Formula, Symmetry, System, observed, Functional, Remark, Result
IrVHf₂O₈, #35, -, -, DFT (r2SCAN), -, calculated smallest direct gap 0.321 eV
KBiF6, P312, -, -, WC, -, calculated smallest direct gap 3.510 eV
In2O3, C2/m, -, "In2O3 (cubic bixbyite, Ia-3): band gap = 2.9 eV", DFT (r2SCAN), -, calculated smallest direct gap 1.614 eV
lonsdaleite elemental silicon, -, "biaxial ε∥ = -3%, (101̄0) plane", unstrained Si (Fd-3m): smallest direct gap = 3.48 eV, HLE17, -, calculated smallest direct gap 1.278 eV
Zn₂Mg₂Se₃Te, #6, -, -, DFT-LDA, -, calculated smallest direct gap 1.186 eV
ZnCu₂GeTe₄, #82, uniaxial strain ε = -2% along [100], -, HISS+SOC, -, "calculated smallest direct gap 0.959 eV; energy relative to the unstrained cell 1.640 meV/atom; uniaxial stress, positive in tension -0.950 GPa"
HgCd₄Te₅, #160, -, "HgCd4Te5 (alloy, F-43m): band gap = 1.05 eV (300 K, optical transmission)", rVV10, doubtful: the gap is so narrow that the bands may be crossed or inverted, calculated smallest direct gap 0.022 eV
AlLiCs₂Cl₆, #225, keeping the Cs₂LiScCl₆ lattice, -, DD-RSH-CAM, -, calculated smallest direct gap 7.035 eV
PtSn₂Se₆, #162, "biaxial ε∥ = -0.75%, (0001) plane", -, GLLB-SC, -, calculated smallest direct gap 1.696 eV
monoclinic gallia, -, "uniaxially strained by +2% along [010], zero transverse strain", "unstrained Ga2O3 (β, C2/m): smallest direct gap = 4.9 eV (ARPES)", DFT (PBEsol), -, calculated smallest direct gap 2.054 eV
MgZrO3, R32, -, -, hybrid DFT (HSE06), -, calculated smallest direct gap 5.162 eV
ZrHfLu₂N₂O₄, #5, -, -, hybrid DFT (HSE06), -, calculated smallest direct gap 4.194 eV
CsPSSe₂, #71, "uniaxially strained by +1.6% along [100], zero transverse strain", -, ωB97X, -, "calculated smallest direct gap 7.014 eV; uniaxial stress, positive in tension 0.465 GPa"
ZrLiCsBr₄Cl₂, #5, -, -, SG4, -, calculated smallest direct gap 3.096 eV
SnPbS₂, #166, -, -, hybrid DFT (HSE06), -, calculated smallest direct gap 0.265 eV
SrV2O6, C2/m, at 2 GPa, -, hybrid DFT (HSE06), -, calculated smallest direct gap 4.094 eV